First-principles data

Within hybrid DFT (HSE06), intermetallic ZnAu2Sn (#225) is found to have a theoretical band gap of 0.00 eV.
PtTe2 (P-3m1) was studied in HISS, where its theoretical band gap equals 0.00 eV. Experimentally, PtTe2 (layered 1T, P-3m1) has a band gap of 0.5 eV (monolayer, scanning tunneling spectroscopy).
Within optB86b-vdW, WAs2 (C2/m) (+1% biaxial strain in the (001) plane) is found to have a theoretical band gap of 0.00 eV.
PbSn2SiO8 (#44) (at the lattice parameters of Sn2GeSiO8) was studied in DFT (PBEsol), where its theoretical band gap equals 1.51 eV.